Calculated properties

## HfTaTi2O8 (C2/m)
PBEsol results
mean atomic volume: 11 Å3/atom

## BaYPdNiO5 (P4mm), at 5 GPa
PBEsol results
mean atomic volume: 12 Å3/atom

## RbCrTe<sub>2</sub> (C2/c, #15)
PBEsol results
remark: doubtful: it relaxed to a cell whose proportions differ from the given one's by over 8%
mean atomic volume: 34 Å3/atom

## MgDy<sub>2</sub>S<sub>3</sub> (P-3m1, #164)
r2SCAN results
mean atomic volume: 21 Å3/atom

## Al<sub>4</sub>ZrTi<sub>2</sub>O<sub>12</sub> (R-3, #148), [11-20] axis strained uniaxially by +3%
r2SCAN results
mean atomic volume: 10 Å3/atom

## Ti<sub>3</sub>Pt<sub>2</sub>NiSi<sub>3</sub> (Imm2, #44)
r2SCAN results
mean atomic volume: 16 Å3/atom

## CaMg<sub>3</sub>Hf<sub>4</sub>Co<sub>6</sub> (Pm, #6)
HSE06 results
mean atomic volume: 16 Å3/atom

## Ga<sub>4</sub>PAsBiSb (Pm, #6)
PBEsol results
mean atomic volume: 25 Å3/atom

## Ti8FeCo3In4 (P1), at 4 GPa
r2SCAN results
mean atomic volume: 16 Å3/atom

## O1-nickel dioxide (P-3m1, #164)
r2SCAN+D3(BJ) results
mean atomic volume: 10 Å3/atom

## Ba<sub>3</sub>Sn<sub>2</sub>O<sub>7</sub> (Cmmm, #65)
MACE-MPA-0 (machine-learned potential) results
mean atomic volume: 17 Å3/atom

## ZrPt<sub>3</sub>Ge<sub>4</sub> (Pm, #6)
MACE-MPA-0 (machine-learned potential) results
mean atomic volume: 18 Å3/atom

## ordered PbS<sub>0.125</sub>Se<sub>0.875</sub> (P-6m2, #187)
PBEsol results
mean atomic volume: 34 Å3/atom

## lanthanum zirconate (C2/m, #12), (001)-plane biaxial strain: +3%
SevenNet-l3i5 (machine-learned potential) results
mean atomic volume: 19 Å3/atom
experimental value: unstrained La2Zr2O7 (Fd-3m): volume 14.35 Å³/atom (diffraction)

## Ni<sub>5</sub>TlAs (P4/mmm, #123)
PBEsol results
mean atomic volume: 13 Å3/atom

## B2 MnRh
PET-OMat-S (machine-learned potential) results
mean atomic volume: 14 Å3/atom
experimental value: volume 14.10 Å³/atom (diffraction)